DFT results

Compound	Symmetry	System	Functional	Mean atomic volume [Å³ per atom]	expt.
Nb7C2	Cmc2_1	-	r2SCAN	16	-
MnSi	P21/c	-	r2SCAN	12	MnSi (P213): volume = 11.84 Å³/atom (diffraction)
Au2(O2)F6	Ibam	-	r2SCAN+rVV10	15	-
Te2Se2O3	P1	-	r2SCAN+rVV10	21	-
MoC2	P321	no spin	r2SCAN	9	-
Mg2Ga2O3	Cm	-	r2SCAN	13	-
Ce2Mn3CoB12	Pmm2	-	r2SCAN	9	-
Cs2MgGe4	Cmcm	-	r2SCAN	37	-
Zr3BN5	P-62m	-	r2SCAN	12	-
Mn4Ga	R-3m	-	r2SCAN	15	-
Y2Mn2O3S2	I-4m2	-	r2SCAN	16	-
WGaSi	Fdd2	-	r2SCAN	14	-